Calculated properties

Within r2SCAN+rVV10, klockmannite cupric selenide (No. 194) (spin polarization neglected) is found to have a mean atomic volume of 19.6 Å3/atom. When CuSe (P63/mmc) is measured, the volume is 19.31 Å³/atom (diffraction).
TaMoO5 (No. 15) was studied in r2SCAN+U (remark: the magnetic order is undecided), where its magnetic moment equals 0.14 Bohr magnetons per atom.